DFT results

| formula | space group | system | functional | B0 [GPa] | expt. |
|---|---|---|---|---|---|
| TaMoC2 | P-3m1 | - | PBEsol | 335 | - |
| 2H-NbTe2 | P63/mmc | - | r2SCAN+D3(BJ) | 37 | - |
| In2BNAs2 | P3m1, trigonal | - | PET-MAD-S 1.6 (machine-learned potential) | 81 | - |
| rock-salt ScN | Fm-3m | - | PW91 | 202 | bulk modulus = 221 GPa (powder, synchrotron XRD in a diamond anvil cell to 53.9 GPa) |
| CdSe | F-43m, cubic | at the lattice parameters of CdS | PBEsol | 93 | unstrained CdSe (P63mc): bulk modulus = 53 GPa |
| beta-Co | - | - | EAM (force field) | 176 | bulk modulus = 182 GPa (300 K) |
| Fe8Co7Pt | P4/mmm, tetragonal | - | SevenNet-l3i5 (machine-learned potential) | 102 | - |
| BaSrHf2O6 | P4/mmm, tetragonal | pressure: 3 GPa | PET-OMat-S (machine-learned potential) | 173 | - |
| Ge3C | Pmn21, orthorhombic | - | GFN1-xTB (tight binding) | 97 | - |
| Gd2AsO2 | I4/mmm | - | MACE-MPA-0 (machine-learned potential) | 85 | - |
| HfTe2 | P-3m1, trigonal | - | PBE+D3(BJ) | 32 | - |
| BiPS4 | I-4 | - | PET-OMAD-S+D3(BJ) (machine-learned potential) | 44 | - |